B2 HfCo (Pm3̄m)
functional: DFT (PBEsol)
remark: not the ground state
volume per atom: 15.1 Å³ per atom
observed: volume 15.84 Å³/atom (diffraction)

kagome LuMn₆Sn₆, +2% (0001) biaxial strain
functional: MACE-MPA-0 (machine-learned potential)
volume per atom: 18.8 Å³ per atom

B2 PtAl (Pm3̄m)
functional: TPSS
volume per atom: 14.6 Å³ per atom

tetragonal Sr₂RuNbO₆ (I4/m), -0.75% (001) biaxial strain
functional: DFT (PBEsol)
volume per atom: 12.2 Å³ per atom

rhombohedral Ti₃Nb₂N₅ (R3̄m), at 12 GPa
functional: PET-OMat-S (machine-learned potential)
volume per atom: 9.8 Å³ per atom

monoclinic Sn₂SeTe (Cm), +1.5% strain applied along the [001] axis
functional: rSCAN
volume per atom: 30.7 Å³ per atom

CoCu (Imma)
functional: PET-OMat-S (machine-learned potential)
volume per atom: 11.3 Å³ per atom

quartz (SiO₂) (P3₂21)
functional: non-SCC DFTB (tight binding)
volume per atom: 12.3 Å³ per atom
observed: volume 12.57 Å³/atom (diffraction)

rhombohedral WHf₄C₅ (R3̄m)
functional: DFT (r2SCAN)
volume per atom: 11.9 Å³ per atom

cubic SrSi₂
functional: WC
volume per atom: 22.9 Å³ per atom
observed: volume 23.26 Å³/atom (diffraction)

trigonal Cd₄HgS₅ (P3m1), ordered, space group P3m1, 10% unlike pairs
functional: PET-OMAD-S (machine-learned potential)
volume per atom: 24.9 Å³ per atom

orthorhombic BeCo₂O₃ (Imm2)
functional: DFT (PBE)
volume per atom: 9.7 Å³ per atom

rhombohedral MgCdSSe (R3m)
functional: vdW-DF
volume per atom: 27.8 Å³ per atom

InGa2P3 (Cc)
functional: DFT (LDA)
volume per atom: 21.2 Å³ per atom

trigonal ZrTiWN₃ (P3m1)
functional: MACE-MPA-0 (machine-learned potential)
volume per atom: 10.7 Å³ per atom

trigonal Al₂TeSe (P3m1)
functional: DFT (LDA)
volume per atom: 26.7 Å³ per atom

cubic Zr₃TiC₄ (Pm3̄m)
functional: DFT (PBEsol)
volume per atom: 12.1 Å³ per atom

hexagonal Na₃Cl₂Br (P6̄m2), -3% (0001) biaxial strain
functional: DFT (r2SCAN)
volume per atom: 22.4 Å³ per atom

Cd2PI (R3m)
functional: DFT (PBEsol)
volume per atom: 30.7 Å³ per atom

orthorhombic RuCoPtSi₆ (Fmm2)
functional: MACE-MPA-0 (machine-learned potential)
volume per atom: 14.7 Å³ per atom

cubic Zn₃P₂ (Ia3̄), at 20 GPa
functional: PET-OMAD-S (machine-learned potential)
volume per atom: 15.1 Å³ per atom
observed: Zn3P2 (P42/nmc) at ambient pressure: volume 18.59 Å³/atom (diffraction)

1T-HfS₂
functional: PBE+D3(BJ)
volume per atom: 21.5 Å³ per atom

monoclinic Hf₂Ti₂VSi₃ (Pm), -1.5% (010) biaxial strain
functional: DFT (PBE)
volume per atom: 16.3 Å³ per atom

hexagonal MoP, +1.2% strain applied along the [112̄0] axis
functional: PET-OMat-S (machine-learned potential)
volume per atom: 14.6 Å³ per atom
observed: unstrained MoP (P-6m2): volume 14.35 Å³/atom (diffraction)